hcp Ni / PBE (remark: doubtful) / ⟨v_F⟩ 1.906 10⁵ m/s
MnCs4As2Cl12 [No. 166], uniaxial strain ∥ [1-100]: -1.5% / PBE / largest on-site spin moment 4.652 μB
B3 AlP, (110) biaxial strain, ε = +2.4% / PBE / energy relative to the unstrained structure 12.54 meV atom⁻¹ / ⟨σ_∥⟩ (tension positive) 3.957 GPa
AlGaNAs [No. 156], -2.4% biaxial strain parallel to (0001), zero out-of-plane strain / RPBE / near-Fermi-level density of states (DOS, window half-width ≈ 0.2 eV) 0.142 states/eV per atom
ordered Si0.5Ge0.5 [No. 8], (010) biaxial strain, ε = -1% / Tersoff (force field) / atomic volume 21.0 Å³ per atom
LiCaPbNbO6 [F-43m] / PBEsol / atomic volume 13.4 Å³ per atom
HgMg5STe2Se3 [No. 8] / PBEsol / theoretical bandgap 1.33 eV
PdTiSi2 [No. 26], uniaxial strain ∥ [001]: -3.6% / PBEsol / longest Ti bond length in the first coordination shell 2.778 Å / average transverse strain 1.226 %
3C-AlN / PBEsol / atomic volume 10.5 Å³ per atom [experiment: AlN (P63mc): volume 10.43 Å³/atom (diffraction)]
NiPdPtFe [No. 65], (001) biaxial strain, ε = -0.75% / PET-OMat-S (machine-learned potential) / atomic volume 13.5 Å³ per atom
TiAl2PbO6 [No. 164] / PBE / total magnetic moment per atom 0.02 μB/atom
ordered Hg0.8Cd0.2Te [No. 44] / MACE-MPA-0+D3(BJ) (machine-learned potential) / lowest zone-center optical phonon frequency (negative if imaginary) 19.70 1/cm